PtBi4 [P4/nbm, tetragonal], shear strain of +3.6% between the [110] and [001] directions / WC (remark: doubtful: it includes the strain energy of another functional's geometry) / E(ε) − E(0): 0.209 meV atom⁻¹
ordered W0.5Mo0.5Te0.5Se1.5 [P1, triclinic], -1% strain applied along the [001] axis / HSE06@PBE / calculated minimum vertical band gap: 1.530 eV
TiZrO4 [I41/a] / PW91 (remark: doubtful: it includes the strain energy of another functional's geometry) / energy difference ΔE with respect to the R-3m phase: -179.1 meV atom⁻¹
Sn2Pt2S7Se [Cm] / LDA / calculated minimum vertical band gap: 1.275 eV
ordered Hf0.25Zr0.25Ti0.5O2 [Pm, monoclinic], +2% biaxial strain parallel to (001), zero out-of-plane strain / GGA-PBE / calculated energy band gap: 2.11 eV
PbGe2Te3 [P-3m1, trigonal] / WC / harmonic mean of the directional hole effective masses: 0.080 m_0
YB6 [Pm-3m] / PET-MAD-S 1.6 (machine-learned potential) / polycrystalline longitudinal sound velocity: 8.757 km s⁻¹ / aggregate shear-wave velocity V_S: 5.013 km s⁻¹ / Debye temperature from elastic wave velocities: 779.7 K; vs experimental value: Debye temperature 922 K
MnTe [P63/mmc], +3.6% biaxial strain in the (0001) plane / GGA-PBEsol / maximum site-projected spin moment: 3.965 μ_B / average in-plane stress (tensile positive): 2.679 GPa; vs experimental value: unstrained MnTe (NiAs type, P63/mmc): ordered moment 5 μB (for Mn)
Co8Si3Ge [Pm], spins ferromagnetic / GGA-PBEsol / calculated energy band gap: 0.00 eV
ordered Sn0.25Ge0.625Si0.125 [Fmm2, orthorhombic] / GFN1-xTB (tight binding) / volume per atom: 25.7 Å³ per atom
Zr2TiN3 [P2/m, monoclinic] / GGA-PBE / unit-cell edge length a: 5.512 Å / lattice parameter b: 3.179 Å / unit cell dimension c: 7.793 Å / density ρ: 6.623 g/cm^3 / mean nearest-neighbour distance: 2.211 Å / lattice angle β of the conventional cell: 90.07 degrees
Sb2PAsS6 [Cm] / PBE+D3(BJ) / E_form: -0.26 eV/atom
vanadium mononitride [Fm-3m, cubic], at a pressure of 9 GPa / AM05 / volume per atom: 8.3 Å³ per atom; vs experimental value: VN (Fm-3m) at ambient pressure: volume 8.82 Å³/atom (293 K, diffraction)
defect chalcopyrite cadmium thioaluminate, +1.2% equibiaxial strain in (110) / PBE0@PBE / calculated minimum vertical band gap: 4.572 eV; vs experimental value: unstrained CdAl2S4 (tetragonal, I-4): band gap 4.2 eV (approximate)
AuGaO2 [P63/mmc, hexagonal] / GGA-PBEsol (remark: doubtful) / density of electronic states g(E) within roughly 0.2 eV on either side of the Fermi level: 0.057 states/eV per atom
Cd2PCl [R-3m, rhombohedral], cell parameters taken from Cd2AsCl / GGA-PBE / mean nearest-neighbour distance: 2.822 Å / ⟨d⟩ from the P site to its 6 NNs: 2.718 Å
HfZrCN [R3m, rhombohedral] / MACE-MPA-0 (machine-learned potential) / volume per atom: 12.3 Å³ per atom
Rb2FCl [Pma2], -1.5% uniaxial strain along [100] / GGA-PBE / volume per atom: 32.8 Å³ per atom
ordered Mg0.5Cd0.5Cl2, atomically thin sheet, uniaxially strained in-plane by +2%, normal to a shortest lattice vector / r²SCAN / ionization potential (IP): 8.23 eV
ordered Sn0.5Ge0.5Bi2Se4, atomically thin sheet / r²SCAN (remark: doubtful) / ionization potential (IP): 5.84 eV
ordered Al0.5InGa0.5O3 [R3, rhombohedral], -3% equibiaxial strain in (0001) / GGA-PBEsol / E(ε) − E(0): 25.60 meV atom⁻¹ / average in-plane stress (tensile positive): -12.62 GPa
ordered Hf0.6Zr0.2Ti0.2N [Imm2, orthorhombic], -1.5% equibiaxial strain in (001) / r²SCAN / distance from zirconium to the furthest atom in its first coordination sphere: 2.304 Å / (001) out-of-plane strain: 1.049 %
B4N3As [Cm, monoclinic] / r²SCAN / volume per atom: 7.7 Å³ per atom
ordered PbS0.6Se0.4 [R-3m, rhombohedral], +1.5% equibiaxial strain in (0001) / GGA-PBEsol / E(ε) − E(0): 2.864 meV atom⁻¹ / average in-plane stress (tensile positive): 1.151 GPa